Computed values

Q: What does GGA-PBEsol give for Bi4 O3 S3 [Cc]?
A: The volume is 23.3 Å³/atom.

Task: estimate the GGA-PBEsol result for HfTiPd [P4/mmm].
Answer: volume 17.2 Å³/atom

Q: What does LDA give for the Pb_{Al} defect (site 3 of 7) in Al7 As1 P2 Sb4 [R3m] (1 out of 28) (remark: doubtful: the moment doesn't fit the electron count, so bands are partly filled on this k-mesh)?
A: The calculated gap between filled and empty levels is 0.000 eV.

Q: What does BEEF-vdW give for Hf3 Te2 [I4/mmm]?
A: The density of states within about 0.4 eV of the Fermi level is 0.638 states/eV per atom.

Q: What does r²SCAN+rVV10 give for a neutral In-on-Ga antisite (site 2 of 2) in In2Ga3AlAs6 [Pmm2] (48-atom cell)?
A: The calculated widest gap near the Fermi level is 0.635 eV and the calculated gap between filled and empty levels is 0.635 eV.

Q: What does HSE give for the Ge_{Ta} defect (site 2 of 2) in Bi4 O11 Ta2 [P-1] (1 out of 4)?
A: The calculated widest gap near the Fermi level is 2.572 eV, the calculated gap between filled and empty levels is 0.933 eV, the net spin moment of the cell is 1 μB and the largest spin moment on one atom is 0.219 μB.

Task: estimate the mBEEF result for a neutral N vacancy (site 3 of 4) in Al6N4PSb [Cm] (24-atom cell, from the pure elements) (remark: doubtful: it includes the strain energy of another functional's geometry).
Answer: defect formation energy 2.70 eV

Task: estimate the HSE result for the (11-20) facet of C2 Si1 Ti1 [P3m1] (6.5 Å thick film).
Answer: calculated band gap 1.61 eV

Task: estimate the LDA result for W-site vanadium in α-WC (1 out of 18).
Answer: density of states within about 0.4 eV of the Fermi level 0.222 states/eV per atom

Task: estimate the DD-r²SCANH result for the Fe_{Si} defect in beta-Y2Si2O7 [C2/m] (1 out of 6).
Answer: calculated widest gap near the Fermi level 3.689 eV, calculated gap between filled and empty levels 3.689 eV, net spin moment of the cell 4 μB and largest spin moment on one atom 3.477 μB

Task: estimate the r²SCAN result for the (001) facet of N2 Ti1 Zr2 [C2/m] (11.3 Å thick film).
Answer: surface energy 2.29 J/m2

Task: estimate the r²SCAN result for the (11-20) facet of Co3 Ni2 Pd1 [P3m1] (3.8 Å thick film).
Answer: mean distance to the nearest neighbour 2.340 Å, distance between the film's outermost nuclei 2.857 Å and shortest distance between two atoms 2.180 Å

Task: estimate the LDA result for the (11-20) surface of CuH [P63mc] (7.1 Å film).
Answer: calculated smallest direct gap 0.778 eV

Q: What does PET-OMat-S+D3(BJ) (machine-learned potential) give for Cd substituting for In (site 2 of 3) in In3Ga2Al3P8 [Cm] (1 in 6)?
A: The substitution energy is 0.83 eV.

Task: estimate the PET-OMAD-S (machine-learned potential) result for the Te_{Pd}^× defect (12-fold site) in a sheet of Pd5 Sn1 Te2 (supercell size: 32 atoms, reference: pure elements).
Answer: defect formation energy 2.39 eV

Q: What does HSE give for the (110) surface of CsRbTe3 [Cmc21] (20.5 Å film)?
A: The ionization energy is 4.38 eV.

Task: estimate the r²SCAN+SOC result for the V_{Ga}^× defect in Bi1 Ga1 O3 [Pnma] (supercell size: 40 atoms, reference: pure elements).
Answer: defect formation energy 6.16 eV

Q: What does HSE give for the (110) facet of Au4 Y1 [C2/m] (10.6 Å thick film)?
A: The work function is 4.63 eV.

Task: estimate the HSEsol result for the (100) facet of Mg1 Mn1 Si1 [P4/nmm] (5.7 Å thick film) (remark: doubtful: the result may owe much to the strain of another method's geometry).
Answer: largest spin moment on one atom 3.691 μB

Q: What does GGA-PBEsol give for Co3 Ga2 Mn1 [P4/mmm]?
A: The volume is 11.3 Å³/atom.

Experiment gives MgS (Fm-3m) a volume of 17.61 Å³/atom (diffraction).
Q: What does PET-OMAD-S (machine-learned potential) give for B4 MgS?
A: The volume is 22.5 Å³/atom.

Q: What does HSE give for B2 Cr5 Ge1 [I4/mcm]?
A: The density of states within about 0.4 eV of the Fermi level is 0.622 states/eV per atom.

Task: estimate the SevenNet-0 (machine-learned potential) result for Au substituting for Cd (site 1 of 2) in CdHgSSe [Pm] (1 in 8).
Answer: substitution energy 1.31 eV

Q: What does r²SCAN give for As1 Pd3 Se1 [C2/m]?
A: The density of states within about 0.2 eV of the Fermi level is 0.556 states/eV per atom, the shear modulus (Hill average) is 22.64 GPa, the Young's modulus (Hill average) is 62.85 GPa, the Poisson's ratio (Hill average) is 0.388, the longitudinal speed of sound in a polycrystal is 3.756 km/s and the transverse speed of sound in a polycrystal is 1.606 km/s.

Q: What does r²SCAN give for the La_{Sr} defect in As3 Ge1 Pd4 Sr2 [C222] (1 out of 6)?
A: The lattice constant a is 6.221 Å, the lattice constant b is 6.229 Å, the lattice constant c is 10.23 Å, the mean distance from the doped site to its 16 nearest neighbours is 3.352 Å and the change in volume per atom is -0.295 %.

Q: What does HSE give for the Ni_{Rh} defect in In1 Mg2 Nb1 Rh4 [P4/mmm] (1 out of 16)?
A: The density of states within about 0.4 eV of the Fermi level is 0.269 states/eV per atom.

Task: estimate the r²SCAN result for the V_{Ga}^× defect (12-fold site) in Ga2 Ir1 [P-62m] (calculated in a cell of 27 atoms).
Answer: mean outward shift of the defect site's first shell of neighbours -0.063 Å and largest shift of a host atom 0.185 Å

Q: What does mTASK give for the (100) facet of O1 Po1 Sr2 [P4/nmm] (9.6 Å thick film)?
A: The ionization energy is 3.36 eV.

Q: What does HISS give for the (010) facet of Al1 Ca2 Si1 [Amm2] (6.6 Å thick film) (remark: doubtful: it includes the strain energy of another functional's geometry)?
A: The surface energy is 0.94 J/m2.

Q: What does WC give for the (010) surface of CoCu3 [C2/m] (4.9 Å film)?
A: The density of states within about 0.2 eV of the Fermi level is 1.078 states/eV per atom and the largest spin moment on one atom is 1.857 μB.

Q: What does AM05 give for a neutral H interstitial in MgIr3 [I4/mmm] (32-atom cell, Ir-rich) (remark: doubtful: it includes the strain energy of another functional's geometry)?
A: The defect formation energy is 0.18 eV.

Task: estimate the GGA-PBEsol result for Al1 Mg2 Na1 S4 [I-42m].
Answer: lowest optical phonon at the zone centre (negative if imaginary) 107.1 cm⁻¹